First-principles data

## SnS2 [Fd-3m], -3.6% uniaxial strain along [001]
RS-DDH results
calculated smallest direct gap: 2.178 eV
expt.: unstrained SnS2 (P-3m1): smallest direct gap 2.88 eV (optical measurement)

## Pb3MgSe4 [R-3m]
LC-ωPBE results
calculated smallest direct gap: 5.518 eV

## Lu3YO6 [P3m1]
HSE06 results
calculated smallest direct gap: 5.665 eV

## LiLa2CuO2Se2 [P-4m2], on the lattice of LiLa2CuO2S2
DD-PBE0 results
calculated smallest direct gap: 3.163 eV

## Hg5ZnS2Te4 [P3m1]
M11 results
calculated smallest direct gap: 3.553 eV

## Li2ZnGeS4 [I-42m]
HSE06 results
calculated smallest direct gap: 3.385 eV
expt.: Li2ZnGeS4 (β, monoclinic, Pc): band gap 3.49 eV

## Ga4SnSb2S [I-42m], lattice parameters set to Ga4SnSb2Se values
HSE06 results
calculated smallest direct gap: 0.455 eV

## Zn2Ga2Sn2Sb5As [C2]
HSE06 results
remark: doubtful
calculated smallest direct gap: 0.229 eV

## AlBAs2 [P-4m2], biaxial ε∥ = -0.5%, (001) plane
RS-DDH results
calculated smallest direct gap: 1.278 eV

## M-type lutetium orthotantalate, -2.4% biaxial (001) strain at constant perpendicular cell length
HSE06 results
calculated smallest direct gap: 5.778 eV

## half-Heusler TaPtGa, uniaxial [110] strain of +2%, laterally clamped
DD-RSH-CAM results
calculated smallest direct gap: 1.063 eV

## BaCa2SeO6 [R-3], biaxial ε∥ = +1%, (0001) plane
HLE16 results
calculated smallest direct gap: 2.994 eV

## ordered Ga0.5Al0.5As [R3m]
HSE12s results
calculated smallest direct gap: 1.964 eV

## r-boron nitride, biaxial ε∥ = -1.5%, (0001) plane
DD-RSH-CAM results
calculated smallest direct gap: 7.440 eV
expt.: BN (hexagonal (layered), P63/mmc): smallest direct gap 6.42 eV (film, 300 K, photocurrent excitation spectroscopy)

## Ca2PtSe [P4/mmm]
r²SCAN results
calculated smallest direct gap: 1.353 eV

## Ba2HfPtO6 [Fm-3m]
HSE06 results
calculated smallest direct gap: 3.298 eV

## zinc-blende SiGe [F-43m], +3.6% uniaxial strain along [001], other dimensions held
r²SCAN results
calculated smallest direct gap: 1.655 eV

## Ga4Al2P3As3 [P-4m2], +4.5% uniaxial strain along [100]
r2SCAN+D4 results
calculated smallest direct gap: 1.296 eV

## InGa3SbAs3 [Amm2]
M06 results
calculated smallest direct gap: 0.167 eV

## Sr3Sc2O6 [I4/mmm], biaxial ε∥ = +1.2%, (001) plane
vdW-DF3-opt1 results
calculated smallest direct gap: 2.654 eV

## Ag2GeS3 [Cc], +1% biaxial (010) strain at constant perpendicular cell length
HSE06 results
calculated smallest direct gap: 1.527 eV
energy relative to the unstrained cell: 1.422 meV/atom
mean in-plane stress, positive in tension: 1.024 GPa
expt.: unstrained Ag2GeS3 (Cmc21): smallest direct gap 2.13 eV (powder, UV-vis diffuse reflectance)

## scandium orthovanadate [P2/c]
PBEsol results
calculated smallest direct gap: 2.029 eV
expt.: ScVO4 (I41/amd): optical gap 3.49 eV (77 K, lowest band of the luminescence excitation spectrum)

## Cs3PS3 [R3m], ε_[1-100] = -1.5%, uniaxial
DD-RSH-CAM results
calculated smallest direct gap: 4.431 eV

## RbSr2TaO5 [Immm]
r2SCAN+D3(BJ)-ATM results
calculated smallest direct gap: 3.988 eV